Calculated properties

Q: What does LDA give for B2 lead selenide?
A: The V/N is 24.5 Å^3/atom.
In experiments on PbSe (Fm-3m), the volume is 28.67 Å³/atom (298 K, diffraction).

Q: What does GGA-PBE give for MoTeO6 [Pmn21, No. 31]?
A: The calculated band-gap energy is 0.00 eV.

Q: What does GGA-PBEsol give for Ni2In3 [C2/m, No. 12] (external pressure of 0.5 GPa)?
A: The cell length a is 5.586 Å, the lattice parameter b is 3.027 Å, the unit-cell parameter c is 10.47 Å, the ρ is 8.764 g/cm3, the mean nearest-neighbour (NN) spacing is 2.624 Å and the average distance from the Ni site to its 12 nearest neighbors is 2.878 Å.

Q: What does r²SCAN give for Zr4Al3C6 [P63/mmc] (+1.5% uniaxial strain along [0001])?
A: The average strain perpendicular to the loading direction is -0.251 %.

Task: estimate the GGA-PBEsol result for rhombohedral antimony (external pressure of 1.5 GPa).
Answer: V/N 29.0 Å^3/atom
When Sb (R-3m) at ambient pressure is measured, the volume is 30.20 Å³/atom (diffraction).

Q: What does SCAN give for Sc2In [P63/mmc, No. 194] (+1% isotropic strain within the (11-20) plane)?
A: The DOS near E_F (about ±0.2 eV) is 1.270 states/eV per atom.

Q: What does LAK give for Tl6SiGeF14 [Cmmm, No. 65] (external pressure of 6 GPa)?
A: The hole effective mass m_h* harmonically averaged over directions is 1.059 m_e.

Q: What does vdW-DF-cx give for Ge5SiN8 [R-3m, No. 166]?
A: The V/N is 9.9 Å^3/atom.

Task: estimate the GGA-PBE result for PtOS [P3m1, No. 156] (remark: doubtful: it includes the strain energy of another functional's geometry).
Answer: heat of formation -0.35 eV per atom

Q: What does GW (G0W0 from PBE) give for Sc2InN3 [P-3m1, No. 164]?
A: The calculated band-gap energy is 2.05 eV.

Q: What does GFN1-xTB (tight binding) give for In4GaAlN6 [P3m1] (remark: without LO-TO splitting)?
A: The highest optical phonon frequency at Γ is 511 cm^-1.

Q: What does GGA-PBEsol give for InGa3N4 [P63mc] (+2.25% shear strain between [1-100] and [0001])?
A: The lowest Γ-point phonon frequency excluding acoustic modes (imaginary reported as negative) is 101.0 cm^-1.

Q: What does GGA-PBE give for VMoN2 [P-6m2, No. 187] (cell parameters taken from NbMoN2)?
A: The DOS near E_F (about ±0.2 eV) is 0.724 states/eV per atom.

Task: estimate the GGA-PBEsol result for Ti2NbVSi8 [C222, No. 21].
Answer: DOS near E_F (about ±0.4 eV) 0.317 states/eV per atom

Q: What does GGA-PBE give for copper antimony ditelluride (CuSbTe2) [R3m, No. 160] (external pressure of 2 GPa)?
A: The volume change is -5.082 %.

Task: estimate the GFN1-xTB (tight binding) result for indium nitride (InN) (+1.5% biaxial strain in (10-10), no Poisson relaxation).
Answer: lowest Γ-point phonon frequency excluding acoustic modes (imaginary reported as negative) 68.98 cm^-1

Task: estimate the revPBE result for a two-dimensional crystal of WSTe (remark: doubtful: it includes the strain energy of another functional's geometry).
Answer: heat of formation -0.33 eV per atom

Q: What does r²SCAN give for Mg4ZrSnO8 [P2/m] (+1.5% biaxial strain in the (001) plane)?
A: The electron effective mass is 0.43 m_e.

Task: estimate the MACE-MPA-0 (machine-learned potential) result for Mg2LaTaO6 [R-3] (-1% biaxial strain in the (0001) plane).
Answer: V/N 13.0 Å^3/atom

Q: What does LDA give for Fe6Co5Ni [Cmmm, No. 65] (+1% isotropic strain within the (001) plane)?
A: The calculated band-gap energy is 0.00 eV.

Task: estimate the r2SCAN+D3(BJ) result for TaPt2S6 [C2/m].
Answer: average distance from the S site to its 3 nearest neighbors 2.422 Å

Q: What does GGA-PBE give for HfZrS3Se [P3m1, No. 156] (remark: doubtful: it includes the strain energy of another functional's geometry)?
A: The heat of formation is -1.50 eV per atom.

Task: estimate the vdW-DF-C09 result for In3AlP2As2 [Cm, No. 8] (+2% isotropic strain within the (001) plane).
Answer: calculated band-gap energy 0.47 eV

Q: What does r²SCAN give for Y2CrCoO6 [P-6m2]?
A: The net magnetic moment μ is 0.69 Bohr magnetons per atom.